Calculated properties

When Cd<sub>2</sub>Pt in Fm-3m is calculated with GGA-PBEsol, the volume is 21.0 Å³/atom.
When RuCoSi<sub>2</sub> in P4mm is calculated with GGA-PBEsol, the volume is 12.0 Å³/atom.
When Cd4HgSSe4 in R3m (at 4 GPa) is calculated with Stillinger-Weber (force field), the volume is 25.4 Å³/atom.
When alpha-quartz silicon(IV) oxide is calculated with GGA-PBEsol, the volume is 12.9 Å³/atom. Experimentally, it has a volume of 12.55 Å³/atom (diffraction).
When GaAl2N2As in Imm2 is calculated with GGA-PBE, the volume is 14.1 Å³/atom.
We ran CHGNet 0.3.0 (machine-learned potential) on barium iridium trioxide in Pm-3m and found that its volume is 13.6 Å³/atom. As measured, it has a volume of 13.79 Å³/atom (diffraction).
We ran LAK on RuScGe in P-62m (-2.4% biaxial strain in the (0001) plane) and found that its volume is 16.3 Å³/atom.
We ran vdW-DF-cx on MgZn2O3 in Imm2 (at 10 GPa) and found that its volume is 11.3 Å³/atom.
We ran rigid-ion Morse (force field) on scandium orthoaluminate in R3 (R3 order with 62% unlike pairs) and found that its volume is 10.1 Å³/atom. Measurements on ScAlO3 (Pnma) find a volume of 9.30 Å³/atom (283 K, diffraction).
We ran MACE-MPA-0+D3(BJ) (machine-learned potential) on ordered In<sub>0.5</sub>Ga<sub>0.5</sub>Te in P-6m2 and found that its volume is 32.3 Å³/atom.
When MoVN<sub>2</sub> in P-3m1 (-1.5% biaxial strain in the (0001) plane) is calculated with CHGNet 0.3.0 (machine-learned potential), the volume is 9.3 Å³/atom.
When ordered W<sub>0.5</sub>Mo<sub>0.5</sub>N in P6<sub>3</sub>/mmc (-0.8% biaxial strain in the (0001) plane) is calculated with PET-MAD-S 1.6 (machine-learned potential), the volume is 9.9 Å³/atom.
When Pt3PdGeSi3 in Pm (+0.5% biaxial strain in the (010) plane) is calculated with GGA-PBEsol, the volume is 15.2 Å³/atom.
We ran PET-OMat-S (machine-learned potential) on ZrTmSb in I4/mmm (+3.6% uniaxial strain along [110]) and found that its volume is 25.3 Å³/atom.
We ran r²SCAN on fcc aluminium and found that its volume is 15.9 Å³/atom. Experimentally, it has a volume of 16.41 Å³/atom (diffraction).
When cubic Laves phase Al<sub>2</sub>Ca is calculated with r²SCAN, the volume is 21.2 Å³/atom. In the lab, it shows a volume of 21.49 Å³/atom (diffraction).
When Ni<sub>3</sub>CoO<sub>4</sub> in P2/m (-0.75% uniaxial strain along [100]) is calculated with GGA-PBEsol, the volume is 8.8 Å³/atom.
When Ge<sub>2</sub>SiC in P-6m2 is calculated with rev-vdW-DF2, the volume is 20.6 Å³/atom.
When calcium disilicide in P4<sub>1</sub>32 is calculated with PET-OMAD-S (machine-learned potential), the volume is 21.1 Å³/atom. In experiments on CaSi2 (P-3m1), the volume is 22.25 Å³/atom (diffraction).
We ran PBE+D3 on In2GaAlO6 in R3 (at 4 GPa) and found that its volume is 10.9 Å³/atom.
When Al<sub>4</sub>Cu<sub>2</sub>NiPt in Pmmm (+1% biaxial strain in the (001) plane) is calculated with MACE-MPA-0 (machine-learned potential) (remark: doubtful: it relaxed to a cell whose proportions differ from the given one's by over 8%), the volume is 13.4 Å³/atom.
We ran GGA-PBEsol on Zn<sub>2</sub>HgCdS<sub>4</sub> in P3m1 (+1% biaxial strain in the (10-10) plane) and found that its volume is 22.2 Å³/atom.
When AgTi<sub>2</sub> in I4/mmm (+1.5% uniaxial strain along [110]) is calculated with DFT-LDA, the volume is 16.1 Å³/atom.
When CdSrF<sub>4</sub> in R-3m (at 12 GPa) is calculated with MACE-MPA-0 (machine-learned potential), the volume is 13.6 Å³/atom.